{"formula": "ordered GaTe0.5Se0.5", "sg": "#160", "case": "two-dimensional structure, 2 monolayers", "xc": "r2SCAN+D3(BJ)", "remark": "doubtful", "electron affinity [eV]": 3.66}
{"formula": "zinc-blende gallium phosphide(110) slab", "sg": "#216", "case": "5.8 Å slab", "observed": "electron affinity = 3.74 eV ((110) face, photoemission ionisation energy less the band gap)", "xc": "GGA-PBE", "electron affinity [eV]": 4.95}
{"formula": "ordered In0.5Ga0.5P0.5Sb0.5(11-20) slab", "sg": "#156", "case": "8.4 Å slab", "xc": "HSE06+D3(BJ)", "electron affinity [eV]": 3.61}
{"formula": "wurtzite zinc telluride(10-10) slab", "sg": "#186", "case": "11.1 Å slab", "observed": "ZnTe (F-43m): electron affinity = 3.5 eV (300 K)", "xc": "GGA-PBEsol", "electron affinity [eV]": 3.50}
{"formula": "alpha-cristobalite germania(001) slab", "sg": "#92", "case": "9.0 Å slab", "xc": "rSCAN", "electron affinity [eV]": 5.66}
{"formula": "BaTe", "case": "(110) film, about 10 Å thick, with Cd for the outermost Ba", "xc": "DFT-LDA", "electron affinity [eV]": 5.50}
{"formula": "Pb3S2Se(110) slab", "sg": "#139", "case": "9.0 Å slab", "xc": "DFT-LDA", "electron affinity [eV]": 3.92}
{"formula": "Ta2Mo2O11", "sg": "#166", "case": "two-dimensional structure, 2 monolayers", "xc": "PBE+D3(BJ)", "electron affinity [eV]": 5.97}
{"formula": "cadmium oxide", "case": "slab cut parallel to the (001) plane, thickness ≈ 12 Å, Sr substituted for the outermost Cd", "xc": "HSE", "electron affinity [eV]": 1.95}
{"formula": "ilmenite-type potassium metaantimonate(11-20) slab", "case": "8.1 Å slab", "xc": "GGA-PBE", "electron affinity [eV]": 3.81}
{"formula": "HfGeO4", "sg": "Cmmm", "case": "(100) surface, 6.5 Å film", "xc": "optB88-vdW", "electron affinity [eV]": 6.51}
{"formula": "ordered Ba0.5Sr0.5Bi2O4", "case": "two-dimensional structure", "xc": "rSCAN", "remark": "doubtful", "electron affinity [eV]": 1.96}
{"formula": "α-gallium telluride", "case": "two-dimensional structure, 2 monolayers", "xc": "HSE06@PBE", "electron affinity [eV]": 3.67}
{"formula": "Ga6P3Sb2As(100) slab", "sg": "#5", "case": "6.1 Å slab", "xc": "PBE+D3(BJ)", "electron affinity [eV]": 4.53}
{"formula": "B1 potassium iodide(001) slab", "case": "14.4 Å slab", "observed": "KI (Fm-3m): electron affinity = 1.1 eV", "xc": "GGA-PBE", "electron affinity [eV]": 1.83}
{"formula": "In2AlSb3(100) slab", "sg": "#119", "case": "6.8 Å slab", "xc": "PBE+D3(BJ)", "electron affinity [eV]": 4.43}
{"formula": "beryllium telluride(110) slab", "sg": "#216", "case": "13.9 Å slab", "xc": "revPBE", "electron affinity [eV]": 3.63}
{"formula": "zinc-blende ZnSe(110) slab", "case": "14.2 Å slab", "observed": "electron affinity = 4.12 eV ((110) face, photoemission ionisation energy minus band gap)", "xc": "GGA-PBE", "electron affinity [eV]": 4.10}
{"formula": "ordered Al0.5Ga0.5N(100) slab", "sg": "#115", "case": "4.7 Å slab", "xc": "GGA-PBEsol", "electron affinity [eV]": 4.02}
{"formula": "BiSbS3", "sg": "#160", "case": "two-dimensional structure, 2 monolayers", "xc": "DFT-LDA", "remark": "doubtful", "electron affinity [eV]": 5.55}
{"formula": "rhodium(III) oxide(0001) slab", "sg": "#167", "case": "9.2 Å slab", "xc": "DFT-LDA", "electron affinity [eV]": 4.94}
{"formula": "cubic tin(II) telluride(001) slab", "case": "15.7 Å slab", "observed": "SnTe (Fm-3m): electron affinity = 4.2 eV (8e+20 carriers per cm³, from Al-Al2O3-SnTe junction, tunnelling)", "xc": "HSEsol", "electron affinity [eV]": 3.81}
{"formula": "NaSbTe2(11-20) slab", "sg": "#156", "case": "7.8 Å slab", "xc": "r²SCAN", "remark": "doubtful: the cells may differ in a second way, such as a distortion that only some of them made, so their differences needn't come from the stated change", "electron affinity [eV]": 4.10}
{"formula": "GaSe", "sg": "P-6m2", "case": "sheet, 1 layer", "observed": "GaSe (phase not stated): electron affinity = 3.35 eV", "xc": "PBE+D3(BJ)", "electron affinity [eV]": 3.80}